Simulation summary

DFT (PBEsol) gives rhombohedral PtMn3N in R-3m (at 8 GPa) a lattice parameter a of 5.260 angstrom, a cell length c of 6.505 angstrom, a ρ of 11.95 g/cm^3, an average distance from each atom to its closest neighbor of 2.019 angstrom, a shortest N–X distance (X in the first shell) of 1.866 angstrom and a maximum first-shell N–neighbour separation r_max of 1.866 angstrom.
PET-OMAD-S+D3(BJ) (machine-learned potential) gives ZrTi3O8 in Cm (+4.5% shear strain between [001] and [010]) a strain energy of 3.519 meV/atom and a stress in shear of 2.112 GPa.
DFT (PBE) gives monoclinic ordered Hf0.25Ti0.75O2 in C2/m (-1.5% [001] uniaxial strain) (remark: doubtful) an effective mass of electrons of 0.95 mₑ.
DFT (PBEsol) gives monoclinic Nb2TiHfN4 in P2/m a near-Fermi-level density of states (DOS, window half-width ≈ 0.2 eV) of 0.391 states/eV per atom.
optB86b-vdW gives trigonal WNb2TaC2 in P3m1 (P3m1 ordering, 30% unlike pairs) a near-Fermi-level density of states (DOS, window half-width ≈ 0.4 eV) of 0.395 states/eV per atom.
DFT (PBEsol) predicts that rhombohedral SrGeO3 in R32 (at 20 GPa) has a calculated minimum direct band gap of 2.173 eV. As measured, SrGeO3 (cubic perovskite, Pm-3m) at ambient pressure has a smallest direct gap of 3.5 eV.
DFT (PBE) predicts that monoclinic ordered NiGe0.25Si0.75 in Pm (+2.4% equibiaxial strain in (010), other strain components zero) has a near-Fermi-level density of states (DOS, window half-width ≈ 0.2 eV) of 0.332 states/eV per atom and an avg. in-plane stress (+ = tension) of 6.710 GPa.
PBEsol+D3 predicts that orthorhombic InB5N3P3 in Amm2 has an effective mass of electrons of 0.12 mₑ.
DFT (PBEsol) predicts that monoclinic Sc5InYN7 in Cm (+2% equibiaxial strain in (001), other strain components zero) (remark: doubtful) has a strain energy of 13.22 meV/atom.
DFT (PBEsol) gives trigonal LaGe2SbTe5 in P3m1 a calculated bandgap energy of 0.58 eV.
r2SCAN meta-GGA predicts that ZrWO4 in Pc has a near-Fermi-level density of states (DOS, window half-width ≈ 0.4 eV) of 0.356 states/eV per atom.
optB88-vdW gives alpha-Ga2O3 in R-3c (+3% biaxial strain in the (0001) plane, other dimensions held) an effective mass of electrons of 0.19 mₑ. In the lab, Ga2O3 (alpha (corundum, rhombohedral), R-3c) shows an electron mass of 0.316 m_e (film, along c, infrared ellipsometry).
DFT (PBEsol) predicts that rhombohedral Ge2Zr3O10 in R-3m (at 2 GPa) has an effective mass of electrons of 1.17 mₑ.
MACE-MPA-0 (machine-learned potential) gives trigonal ordered CuS0.5Se0.5 in P3m1 (+0.75% [0001] uniaxial strain) a volume of 18.8 Å³ per atom.
LDA+U predicts that tetragonal NiSiF6 in P4/mmm has a magnetization M of 0.25 μB/atom.
r2SCAN meta-GGA gives fluorite MgF2 (remark: without LO-TO splitting) a highest-frequency Γ mode without LO–TO splitting of 409 cm-1. Measurements on MgF2 (rutile, P42/mnm) find a highest zone-centre phonon of 511.2 cm⁻¹ (single crystal, 300 K, Raman spectroscopy).